rVV10 run on tetragonal HfFeAl5 (P4/mmm, #123), -2.4% biaxial strain in the (110) plane (remark: doubtful: the average over energy may be far from the value at the Fermi level itself, and can even change the other way) finished: DOS near EF (about ±0.2 eV) = 0.385 states/eV per atom
PBEsol+U run on cubic Sr2UZnO6 (Fm-3m, #225) finished: Poisson's ratio (Voigt–Reuss–Hill average) = 0.335, longitudinal sound speed in the polycrystalline material = 5.293 km/s, transverse elastic wave velocity in the polycrystal = 2.636 km/s, Debye temperature derived from elastic moduli = 365.9 K
DFT-PBEsol run on monoclinic Ag2Cr2SnS6 (C2/c, #15) finished: average volume per atom = 22 Å3/atom
SevenNet-0 (machine-learned potential) run on monoclinic Pt2Cu3Au3 (Pm, #6), Pm order with 43% unlike pairs finished: average volume per atom = 15 Å3/atom
WC run on hexagonal Li2Ba2SbBi (P-6m2, #187) (remark: doubtful: it includes the strain energy of another functional's geometry) finished: formation energy per atom = -0.9 eV/atom
DFT-HSE06 run on trigonal SrTlO6Cl (P312, #149) finished: bulk modulus B0 = 92 GPa
DFT-PBEsol run on ZrPt3Ge2Si2 (Pm) finished: average volume per atom = 17 Å3/atom
MACE-MPA-0 (machine-learned potential) run on Ni2AgPb (Fm-3m) finished: average volume per atom = 16 Å3/atom
DFT (LDA) run on rhombohedral Hf4Ir2Co (R-3m, #166) finished: DOS near EF (about ±0.2 eV) = 0.798 states/eV per atom, near-EF spin polarization = 4.81 %, maximum local spin moment = 0.262 μB
PET-OMat-S (machine-learned potential) run on orthorhombic V2Ni3 (Cmcm, #63) finished: lowest ω_opt(Γ) (< 0 if imaginary) = 134.4 cm-1
DFT-r2SCAN run on Fe3CoPtNi (P4mm) finished: DOS near EF (about ±0.2 eV) = 0.604 states/eV per atom, near-EF spin polarization = -54.40 %, maximum local spin moment = 3.085 μB
DFT-HSE06 run on trigonal BaSr2Ti3O9 (P-3m1, #164), +0.8% uniaxial strain along [11-20] finished: calculated band gap = 3.2 eV
PET-OMat-S (machine-learned potential) run on monoclinic Cu2GeS3 (Cm, #8), Imm2 order finished: average volume per atom = 19 Å3/atom
DFT-PBEsol run on orthorhombic NiGe (Pnma, #62), -1% biaxial strain in the (001) plane finished: average volume per atom = 13 Å3/atom; vs experimental value: unstrained NiGe (Pnma): volume = 13.40 Å³/atom (diffraction)
SCAN run on BaC2 (C2/c) finished: calculated band gap = 2.4 eV
DFT-r2SCAN run on monoclinic CoSi (C2/m, #12) finished: DOS near EF (about ±0.2 eV) = 0.458 states/eV per atom, arithmetic mean of the Voigt and Reuss shear moduli = 118.0 GPa, Young's modulus (Voigt–Reuss–Hill average) = 299.0 GPa, Poisson's ratio (Voigt–Reuss–Hill average) = 0.267, longitudinal sound speed in the polycrystalline material = 7.696 km/s, transverse elastic wave velocity in the polycrystal = 4.340 km/s